- Sc2O2Te (I4/mmm): DFT-PBE (remark: doubtful: the gap is so narrow that the bands may be crossed or inverted) computed band gap 0.10 eV
- TiWO5 (Pmn21), +2.4% biaxial strain in the (001) plane: PET-OMAD-S (machine-learned potential) energy relative to the unstrained cell 11.27 meV/atom, mean in-plane stress, positive in tension 5.431 GPa
- MnCoNi6 (P4/mmm), -3% uniaxial deformation along [001]: DFT-PBE volume 11.1 Å³/atom
- IrNi3Si4 (Cc): PET-OMat-S (machine-learned potential) lowest optical phonon at the zone centre (negative if imaginary) 78.08 cm⁻¹
- Ca2Cd2AlAs (P-6), biaxially strained by +1% in the (0001) plane, cell otherwise fixed: DFT-PBEsol density of states within about 0.4 eV of the Fermi level 0.295 states/eV per atom, energy relative to the unstrained cell 1.320 meV/atom, mean in-plane stress, positive in tension 1.098 GPa
- cubic PbHfO3 (Pm-3m), at 16 GPa: DFT-PBE volume 13.3 Å³/atom [measured: PbHfO3 (Pbam) at ambient pressure: volume 14.12 Å³/atom (diffraction)]
- MnS (Fm-3m): DFT-PBEsol (remark: not the ground state) density 4.764 g/cm³, mean distance to the nearest neighbour 2.475 Å, lattice constant a 4.950 Å, mean distance from the Mn site to its 6 nearest neighbours 2.475 Å [measured: a = 5.22 Å; MnS (α, Fm-3m): density 3.99 g/cm³ (pycnometry)]
- KYHf2O6 (Amm2): DFT-PBEsol hole mass (harmonic mean over directions) 1.618 m_e
- wurtzite MgTe (P6_3mc), -0.75% biaxial strain parallel to (0001): DFT-PBE lowest optical phonon at the zone centre (negative if imaginary) 38.69 cm⁻¹
- Ti2SiGe3 (C2), -1% uniaxial deformation along [001]: DFT (r2SCAN) longest distance from Ge to its first shell of neighbours 2.881 Å, mean transverse strain 0.245 %
- PbO, 2D sheet, uniaxial ε = +0.5% along the shortest lattice translation: rev-vdW-DF2 lowest optical phonon at the zone centre (negative if imaginary) 48.09 cm⁻¹
- SiP2O7 (P63/m), +3% biaxial strain in the (0001) plane: SevenNet-0 (machine-learned potential) energy relative to the unstrained cell 8.852 meV/atom, mean in-plane stress, positive in tension 3.882 GPa
- MgHg3Se4 (Pm): DFT (r2SCAN) formation energy -0.53 eV/atom
- HfTi4Se10 (P-3m1): PBE+D3(BJ) lattice constant a 3.535 Å, lattice constant c 29.37 Å, density 6.059 g/cm³, mean distance to the nearest neighbour 2.569 Å, shortest distance from Hf to its first shell of neighbours 2.637 Å, longest distance from Hf to its first shell of neighbours 2.637 Å
- Ca2MgPbGe2 (P-4m2), -1.2% biaxial strain parallel to (110): DFT-PBE strain normal to the (110) plane 0.652 %
- Hg4SeTe3 (R3m), +1% uniaxial strain along [0001]: AM05 volume 33.7 Å³/atom
- calcite-type VBO3 (R-3c), spins alternating (0001) planes: AM05 computed band gap 0.00 eV
- 1T-SnSe2 (P-3m1): PBE+D3(BJ) lattice constant a 3.835 Å, lattice constant c 6.000 Å, density 6.013 g/cm³, mean distance to the nearest neighbour 2.727 Å, shortest distance from Se to its first shell of neighbours 2.727 Å, longest distance from Se to its first shell of neighbours 2.727 Å [measured: a = 3.811, c = 6.137 Å (powder X-ray diffraction), density 6.01 g/cm³ (trigonal)]
- Al3Sn (P6_3/mmc): DFT-PBE density of states within about 0.2 eV of the Fermi level 0.514 states/eV per atom
- Ge2BiSbTe5 (R3m): r2SCAN+rVV10 (remark: doubtful: the gap is so narrow that the bands may be inverted) electron effective mass 0.19 m_e
- MoW2N3 (I4/mmm): DFT (LDA) computed band gap 0.00 eV
- ε-Mn4N: DFT (r2SCAN) density of states within about 0.2 eV of the Fermi level 0.848 states/eV per atom, spin polarisation near the Fermi level -65.93 %, largest spin moment on one atom 3.901 μB [measured: ordered moment 3.53 μB (ε, for Mn, 300 K, corner site Mn I (0,0,0), neutron diffraction)]
- La2FeTiO6 (Fm-3m): DFT-PBEsol (remark: without LO-TO splitting) highest zone-center phonon 766 cm-1
- Sc3Al2N5 (C2/m), -3% biaxial strain in the (100) plane: DFT-PBEsol (remark: doubtful: the gap is so narrow that the bands may be inverted) electron effective mass 0.27 m_e